Simulation summary

* ordered Hf0.5Zr0.5N in C2/m, [010] axis strained uniaxially by -3.6%: r2SCAN meta-GGA calculated band gap 0.0 eV
* bismuth telluride, 2D form: PBE+D3(BJ) calculated band gap 1.1 eV
* yttrium orthoaluminate in R-3c: AM05 calculated band gap 5.1 eV
* arsenic telluride, 2D form, +4.8% in-plane biaxial strain: GLLB-SC calculated band gap 0.6 eV
* titanium dioxide in Pnma: PBE+U calculated band gap 3.3 eV [expt.: TiO2 (anatase, I41/amd): band gap = 3.28 eV (commercial powder, 9 m2/g)]
* Pt3IrAl4 in R3, +2% uniaxial strain along [0001], other dimensions held: r2SCAN+rVV10 calculated band gap 0.0 eV
* In2GeHfO7 in Cm, +3% (001) biaxial strain: HSE06@PBE calculated band gap 3.9 eV
* ordered In0.25Ga0.75Te in P3m1: r2SCAN+rVV10+SOC calculated band gap 0.5 eV
* ordered ZnSn0.5Ge0.5O3 in R3: DFT (PBEsol) calculated band gap 1.4 eV
* cesium lead chloride in R3m: HSE06@PBE calculated band gap 2.5 eV
* MgGeC2N4 in C2/m, on the lattice of MgSnC2N4: HSE06@PBE calculated band gap 1.8 eV
* InSb in F-43m, on the lattice of GaSb: HSE06+D3(BJ)-ATM+SOC calculated band gap 1.2 eV [expt.: unstrained InSb (zincblende, F-43m): band gap = 0.18 eV (298 K)]
* barium zirconate in I4/mcm: HSE06@PBE calculated band gap 5.1 eV [expt.: BaZrO3 (Pm-3m): band gap = 5.1 eV (powder, UV-vis diffuse reflectance)]
* LiCuBr2 in P-4m2, (001) biaxial strain, ε_∥ = +1.5%, ε_⊥ = 0: GW (G0W0@PBE) calculated band gap 3.1 eV
* LuAl3O6 in R3, +1.6% uniaxial strain along [1-100], other dimensions held: HSEsol calculated band gap 6.4 eV
* 2H-SiC in P63mc, started as wurtzite: GW (G0W0@PBE) calculated band gap 3.1 eV [expt.: band gap = 3.2 eV (2H)]
* LiCaF3 in Pm-3m: GW (G0W0@LDA) calculated band gap 10.6 eV
* ordered TiS1.5Se0.5 in P3m1, (0001) biaxial strain, ε_∥ = -2.4%, ε_⊥ = 0: PBE+D3(BJ) calculated band gap 0.0 eV
* B3 aluminum phosphide, (110) biaxial strain, ε_∥ = +1%, ε_⊥ = 0: GW (G0W0@PBE) calculated band gap 2.3 eV [expt.: unstrained AlP (F-43m): band gap = 2.5 eV (0 K)]
* NbWCN in Pmma, (001) biaxial strain, ε_∥ = -4.5%, ε_⊥ = 0: DFT (PBE) calculated band gap 0.0 eV
* ScBiGa2O6 in R3, lattice fixed to that of YBiGa2O6: GW (G0W0@PBE) calculated band gap 3.7 eV
* Ta3Mo2CrN6 in P3m1, (0001) biaxial strain, ε_∥ = +1%, ε_⊥ = 0: DFT (PBEsol) calculated band gap 0.0 eV
* CsCl-type rubidium chloride, (111) biaxial strain, ε_∥ = +3%, ε_⊥ = 0: GW (G0W0@PBE) calculated band gap 7.3 eV [expt.: unstrained RbCl (NaCl type, Fm-3m): band gap = 8.2 eV]
* LaNaOS in P4/nmm: PBE+D3(BJ) calculated band gap 3.2 eV